DFT results

r²SCAN predicts that F4Tl2V (#139) (-3% equibiaxial strain in (110), other strain components zero) has a computed band gap of 0.00 eV.

mBEEF predicts that GeSc4Sn3 (#25) has a computed band gap of 0.00 eV.

BEEF-vdW predicts that Cu3Pd2 (#139) has a computed band gap of 0.00 eV.

As measured, Ir (Fm-3m) has a band gap of 0 eV (a metal, no gap). WC gives fcc Ir (#225) a computed band gap of 0.00 eV.

HSE gives Ge4S3SnTe2 (#160) (+2.4% equibiaxial strain in (0001), other strain components zero) a computed band gap of 0.87 eV.

Measurements on HgTe (F-43m) at ambient pressure find a band gap of 0.0 eV (300 K). HSE predicts that rock-salt HgTe (Fm-3m) (at 1 GPa) has a computed band gap of 0.00 eV.

TASK predicts that IrCo4 (I4/m) has a computed band gap of 0.00 eV.

HISS gives C6H4BCl3N2Se (C2/m) (at 3 GPa) a computed band gap of 2.15 eV.